Formula; Symmetry; Method; Atomic volume [Å^3/atom]; experimental value
Ni₃Pd₃BAs₂; P-62m, #189; DFT (r2SCAN); 13; -
KBeF₃; P2₁2₁2₁, #19; DFT (PBE); 16; -
WOsSi; F-43m, #216; rev-vdW-DF2; 17; -
olivine-type LiFeAsO₄; -; r2SCAN+U; 11; -
Cu₂(CO₃)Br₂; C2, #5; r2SCAN+rVV10; 16; -
NaSnP; P6₃mc, #186; optB86b-vdW; 25; -
TiSiO4; P63mc; DFT (r2SCAN); 20; -
Ti₂AlN; P6₃/mmc, #194; DFT (PBE); 13; -
Li6GdAg3; C2/m; DFT (r2SCAN); 19; -
Pa₂Rh₆B; Fm-3m, #225; DFT (r2SCAN); 15; -
GdO(OH); P2₁/m, #11; DFT (r2SCAN); 12; -
rock-salt TiN; Fm-3m, #225; DFT (PBE); 10; volume = 9.49 Å³/atom (diffraction)